* rhombohedral CaSnS3 in R-3c: PBEsol E_form -0.97 eV atom⁻¹
* hexagonal CuYSn in P63mc: PBEsol (remark: without LO-TO splitting) maximum zone-center phonon frequency (no LO-TO splitting) 196 cm^-1
* tetragonal TaNbWMo in I4/mmm: r²SCAN+SOC E_form -0.11 eV atom⁻¹
* ScPd5Sb in P4/mmm, on the lattice of ScPd5As: PBEsol phonon resistivity ρph perpendicular to c at room temperature 17.02 uOhm cm, phonon-induced electrical resistivity in the c direction at room temperature 11.68 uOhm cm, EPC constant λ 0.125, electronic mean free path ℓ at room temperature 33.37 nm
* rhombohedral Zr2CO in R-3m, at 4 GPa: LDA density of states N(E) averaged over approximately EF ± 0.2 eV 0.289 states/eV per atom, mean Fermi velocity ⟨vF⟩ 7.009 10⁵ m/s
* tetragonal RbGaO2 in I-42d: HSEsol computed energy band gap 4.88 eV
* AlB2-type MnB2 in P6/mmm: LDA density of states N(E) averaged over approximately EF ± 0.4 eV 0.308 states/eV per atom, maximum local spin moment 2.177 μB; vs observed: ordered moment = 2.6 μB (powder, for Mn, neutron diffraction)
* orthorhombic CsRbPb2Cl6 in Pmn21, on the lattice of CsRbPb2Br6: r2SCAN (remark: without LO-TO splitting) maximum zone-center phonon frequency (no LO-TO splitting) 209 cm^-1